[hybrid DFT (HSE06)] NaSbTe2 (space group R-3m, rhombohedral): theoretical band gap = 1.17 eV; vs observed: NaSbTe2 (alloy, Fm-3m): band gap 0.47 eV
[DFT (r2SCAN)] N3ScZr2 (space group P63mc, hexagonal): compression modulus = 242 GPa
[DFT (r2SCAN)] C2NiTh2 (space group I4/mmm, tetragonal), (110)-oriented surface, non-spin-polarized: specific surface energy = 1.17 J/m²
[DFT (r2SCAN)] Al6HfIr12Sc5 (space group P-3m1, trigonal): magnetic moment per atom = 0.00 μ_B/atom
[DFT (r2SCAN)] thoreaulite (O6SnTa2): E_f = -2.74 eV atom⁻¹
[Boltzmann equation in PET-MAD, on a structure that the potential relaxed and DFT didn't] As2BaO6 (space group P-31m, trigonal), temperature: 300: mean phonon thermal conductivity κph at room temperature from the Peierls-Boltzmann equation with a learned interatomic potential = 10.70 W/m·K, κph at room temperature along the most thermally conductive direction, from the BTE using a machine learning potential (MLP) = 13.44 W/m·K, Boltzmann-transport lattice thermal conductivity κl along the poorest-conducting direction at room temperature from a machine-learned force field = 5.21 W/m·K, anisotropy factor κ_lat(max)/κ_lat(min) at room temperature from the BTE with MLIP force constants = 2.58, average isotopically pure lattice thermal conductivity at room temperature (BTE, machine-learning potential) = 10.75 W/m·K, mean relative phonon linewidth at room temperature (BTE, machine-learning potential) = 1.06 %
[DFT (r2SCAN)] Ba2O4Ta (space group I4/mmm, tetragonal): polarization-dependent reflectance difference (633 nm) = 9 points, mean imaginary relative permittivity ε″ due to interband transitions in the 800–2500 nm range = 3.0, average C_abs/V of a small sphere in water (λ = 700–1350 nm) = 37.9 μm² per μm³, average C_abs/V of a small sphere in water (λ = 400–700 nm) = 4.8 μm² per μm³
[hybrid DFT (HSE06)] NaSi2N3 (space group Cmc21): theoretical direct band gap = 5.89 eV